## Hg6S5Se in P31m, on the lattice of Cd6S5Se
HSE06 hybrid DFT results
theoretical min. direct gap: 0.428 eV

## Cl3 H3 S3 Ti1 Zr2 in Cm, monoclinic
DD-r2SCANH results
theoretical min. direct gap: 2.749 eV

## tellurium(IV) oxide in Fdd2, orthorhombic, +3% biaxial strain in the (001) plane, other dimensions held
r2SCAN+rVV10 results
theoretical min. direct gap: 4.079 eV
experimental value: unstrained TeO2 (alpha-TeO2 (paratellurite), P41212): smallest direct gap = 3.79 eV (powder, diffuse reflectance spectroscopy)

## Bi2 O6 Pd1 Sr1 in R3, rhombohedral
HSE06 hybrid DFT results
theoretical min. direct gap: 2.267 eV

## silver tetrathiophosphate in P-43m, cubic
r2SCAN-L results
theoretical min. direct gap: 1.050 eV
experimental value: Ag3PS4 (Pmn21): band gap = 2.43 eV (powder, diffuse reflectance)

## Ca1 K2 Rb2 Sb4 Sr3 in Fmm2, orthorhombic
optB88-vdW results
theoretical min. direct gap: 1.223 eV

## ecandrewsite (zinc metatitanate), +2.25% uniaxial strain along [0001]
B3LYP results
theoretical min. direct gap: 5.016 eV
experimental value: unstrained ZnTiO3 (R-3): band gap = 3.1 eV

## AgCd2AlSe4 in I-4, at 2 GPa
WC results
theoretical min. direct gap: 0.660 eV

## ScWN3 in Ama2
HSE06 hybrid DFT results
theoretical min. direct gap: 2.801 eV

## ZnBi2F8 in C2/m
evGW0@PBEsol results
theoretical min. direct gap: 7.586 eV

## As1 Li2 P1 Zn2 in Cm, monoclinic, +1.2% uniaxial strain along [100]
rev-vdW-DF2 results
theoretical min. direct gap: 0.912 eV

## Ge1 S7 Se1 Sn3 in P3m1, trigonal, on the lattice of HfSn3S7Se
HSE06 hybrid DFT results
theoretical min. direct gap: 1.271 eV

## S4 Se1 Zn5 in Cm, monoclinic
HSE06 hybrid DFT results
theoretical min. direct gap: 2.951 eV
directional harmonic mean hole mass ⟨1/m_h*⟩⁻¹: 0.417 m_0

## C1 La1 N2 O2 Y1 in P3m1, trigonal, at 5 GPa
HSE06 hybrid DFT results
theoretical min. direct gap: 5.224 eV

## Ag1 Cd1 Li1 Se3 Si1 Te1 in P1, triclinic
HSE06 hybrid DFT results
theoretical min. direct gap: 1.945 eV

## Li2TlNO4 in I-42m
TPSSh results
theoretical min. direct gap: 3.898 eV

## Al5AsSb4 in R3m
HSE06 hybrid DFT results
theoretical min. direct gap: 1.061 eV

## cubic perovskite caesium calcium chloride
DFT-LDA results
theoretical min. direct gap: 5.461 eV

## K1 S2 Sb1 in C2/c, monoclinic, -1.5% uniaxial strain along [010]
B1WC results
theoretical min. direct gap: 2.453 eV
experimental value: unstrained K1 S2 Sb1 (C2/c): band gap = 1.67 eV (polycrystal, 300 K, database entry flagged as not calculated)

## Ca2 Sb2 Sr1 in P-3m1, trigonal
HSE06 hybrid DFT results
theoretical min. direct gap: 2.332 eV
directional harmonic mean hole mass ⟨1/m_h*⟩⁻¹: 0.415 m_0

## ScPbO2Cl in I4mm
DD-r2SCANH results
theoretical min. direct gap: 5.117 eV

## fluorite titania in Fm-3m, cubic
HSE06 hybrid DFT results
theoretical min. direct gap: 3.393 eV
experimental value: TiO2 (anatase, I41/amd): smallest direct gap = 3.5 eV

## Cl2 Cs2 I2 Mg1 in I4/mmm, tetragonal, -0.75% uniaxial strain along [100]
DFT (PBEsol) results
theoretical min. direct gap: 3.398 eV

## Zn2PN3 in Cmc21, +1% uniaxial strain along [100]
HSE06 hybrid DFT results
theoretical min. direct gap: 4.978 eV